CuHg₂AlSe₄ (I4̄)
functional: SevenNet-l3i5 (machine-learned potential)
remark: without LO-TO splitting
top zone-centre optical mode: 325 1/cm

solid hydrogen peroxide (HO) (P4₁2₁2), under biaxial strain of +1.6% in the (110) plane
functional: r2SCAN+D3(BJ)
remark: without LO-TO splitting
top zone-centre optical mode: 3370 1/cm

BiTe2 (C2/m)
functional: PET-OMat-S (machine-learned potential)
remark: without LO-TO splitting
top zone-centre optical mode: 137 1/cm

inverse Heusler Ti₂CoAl
functional: SevenNet-l3i5 (machine-learned potential)
remark: without LO-TO splitting
top zone-centre optical mode: 314 1/cm

CsRb₂BiF₆ (R3), under biaxial strain of -0.5% in the (0001) plane
functional: r2SCAN meta-GGA
remark: without LO-TO splitting
top zone-centre optical mode: 428 1/cm

MgCdZn₂S₄ (I4̄2m)
functional: r2SCAN meta-GGA
remark: without LO-TO splitting
top zone-centre optical mode: 372 1/cm

RbBa₂TaO₅ (Immm), under biaxial strain of +0.8% in the (010) plane
functional: r2SCAN meta-GGA
remark: without LO-TO splitting
top zone-centre optical mode: 677 1/cm

Rb₂CaThO₄ (P2/m), (010) plane strained biaxially by +3.6%, remaining dimensions unchanged
functional: DFT (PBEsol)
remark: without LO-TO splitting
top zone-centre optical mode: 497 1/cm

NiPt3Si8 (Pm-3m)
functional: MACE-MPA-0 (machine-learned potential)
remark: without LO-TO splitting
top zone-centre optical mode: 312 1/cm

TaNiGa (P6̄2m)
functional: DFT (PBEsol)
remark: without LO-TO splitting
top zone-centre optical mode: 292 1/cm

SnGeSe4 (C2/m), +1.5% biaxial strain in the (100) plane
functional: optB88-vdW
remark: without LO-TO splitting
top zone-centre optical mode: 232 1/cm

Al3Tl2P3S3 (Pm)
functional: DFT (PBEsol)
remark: without LO-TO splitting
top zone-centre optical mode: 495 1/cm

VRh (Cmmm), (100) plane strained biaxially by +4.5%, remaining dimensions unchanged
functional: r2SCAN meta-GGA
remark: without LO-TO splitting
top zone-centre optical mode: 296 1/cm

β-mercury(II) iodide, 1 GPa
functional: r2SCAN+D3(BJ)
remark: without LO-TO splitting
top zone-centre optical mode: 193 1/cm
observed: HgI2 (red, P42/nmc) at ambient pressure: highest zone-centre phonon 144 cm⁻¹ (single crystal, B1g mode; some weaker modes not observed, Raman)

Na2LaBiS4 (P2/m)
functional: r2SCAN meta-GGA
remark: without LO-TO splitting
top zone-centre optical mode: 265 1/cm

Li₃MoO₃F₃ (R3)
functional: DFT (PBEsol)
remark: without LO-TO splitting
top zone-centre optical mode: 917 1/cm

Nb₂ZnC (P6₃/mmc), under biaxial strain of +2% in the (101̄0) plane
functional: PET-OMat-S (machine-learned potential)
remark: without LO-TO splitting
top zone-centre optical mode: 641 1/cm

Ni₂AgCuIn₂ (P3m1)
functional: DFT (PBEsol)
remark: without LO-TO splitting
top zone-centre optical mode: 211 1/cm

Ti₂WCu (P4/mmm)
functional: r2SCAN meta-GGA
remark: without LO-TO splitting
top zone-centre optical mode: 299 1/cm

B19 TiPd (Pmma), (100) plane strained biaxially by +2.4%, remaining dimensions unchanged
functional: DFT-LDA
remark: without LO-TO splitting
top zone-centre optical mode: 231 1/cm

TaPt₂S₃Se₃ (P3m1)
functional: HSE06+D3(BJ)
remark: without LO-TO splitting
top zone-centre optical mode: 352 1/cm

Ba₂SrSnSe₃S (Pm)
functional: r2SCAN meta-GGA
remark: without LO-TO splitting
top zone-centre optical mode: 199 1/cm

BiHAt2 (P63/mmc)
functional: r2SCAN+D3(BJ)
remark: without LO-TO splitting
top zone-centre optical mode: 776 1/cm

Zn5Ge (C2/m), on the lattice of Pd5Ge
functional: DFT (PBEsol)
remark: without LO-TO splitting
top zone-centre optical mode: 197 1/cm

Y₃AgGa₂ (P4/mmm)
functional: PET-OMat-S (machine-learned potential)
remark: without LO-TO splitting
top zone-centre optical mode: 161 1/cm

HfTiS₂Se₂ (C2/m)
functional: optB88-vdW
remark: without LO-TO splitting
top zone-centre optical mode: 318 1/cm

Cu₂ZnSnS₄ (copper zinc tin sulfide) (I4̄2m), uniaxially strained by +2.25% along [100], zero transverse strain
functional: DFT (PBEsol)
remark: without LO-TO splitting
top zone-centre optical mode: 332 1/cm
observed: unstrained Cu2ZnSnS4 (I-4): highest zone-centre phonon 352 cm⁻¹ (single crystal, polarised Raman scattering)

GaSnSe3 (P-31m), -0.75% biaxial strain in the (0001) plane
functional: r2SCAN+D3(BJ)
remark: without LO-TO splitting
top zone-centre optical mode: 246 1/cm

ScNi2Pb (Fm-3m)
functional: HSE06 hybrid DFT
remark: without LO-TO splitting
top zone-centre optical mode: 222 1/cm

MgHgSe2 (I-42d)
functional: DFT-LDA
remark: without LO-TO splitting
top zone-centre optical mode: 305 1/cm

InAl₂NAs₂ (Imm2), under biaxial strain of -0.75% in the (100) plane
functional: r2SCAN meta-GGA
remark: without LO-TO splitting
top zone-centre optical mode: 734 1/cm

Mg2CdZnSe4 (P-4m2)
functional: DFT (PBEsol)
remark: without LO-TO splitting
top zone-centre optical mode: 327 1/cm